Computed values

With PBE0, we obtain for carbon substituting for nitrogen in H4MnAs3NS6 in R3 (1 out of 4) (remark: doubtful: the k-mesh, or the interpolation on it, may be too coarse) a calculated largest gap near E_F of 2.324 eV. Experimentally, undoped H4MnAs3NS6 (R3) has a band gap of 2.08 eV (optical absorption edge).
With HSEsol, we obtain for a neutral F interstitial in Ga2O3 in P63/mmc (40-atom cell) a calculated largest gap near E_F of 1.909 eV, a calculated energy separation between the highest filled and lowest empty states of 1.909 eV, a net spin magnetization integrated over the cell of 1 μ_B and a largest single-site spin moment (m_max) of 0.653 μ_B. As measured, undoped Ga2O3 (β, C2/m) has a band gap of 4.7 eV (approximate).